Computed values

PBEsol predicts that MnAl in Pm-3m has a net magnetic moment μ of 0.93 μ_B/atom. PET-OMat-S (machine-learned potential) gives arsenopyrite FeAsS an average volume per atom of 14.5 Å3/atom. In experiments on it, the volume is 14.62 Å³/atom (diffraction). SevenNet-l3i5 (machine-learned potential) predicts that Si2GeSn in Pmm2 has an average volume per atom of 24.5 Å3/atom. LDA predicts that Mo3Zr2N5 in R-3m has a crystal density of 8.645 g/cm3, a mean distance to the closest neighbouring atom of 2.161 Å, a unit-cell edge length a of 3.114 Å, a unit-cell parameter c of 37.08 Å and an average distance from the Mo site to its 6 nearest neighbors of 2.163 Å. WC gives a sheet of HfZrS4 (+1.5% biaxial strain in its plane) (remark: doubtful) a CBM effective mass of 0.55 m_0. PBEsol gives CaCuNiP2 in I-4m2 an E_form of -0.79 eV/atom. PBEsol gives Mg2SiO4 in P-3m1 a softest optical mode frequency at q = 0 (negative if unstable) of 145.2 cm⁻¹. GFN1-xTB (tight binding) predicts that WMo3S4Se4 in P3m1 (under biaxial strain of +1% in the (0001) plane) (remark: doubtful: it relaxed to a cell whose proportions differ from the given one's by over 8%) has a CBM effective mass of 0.84 m_0.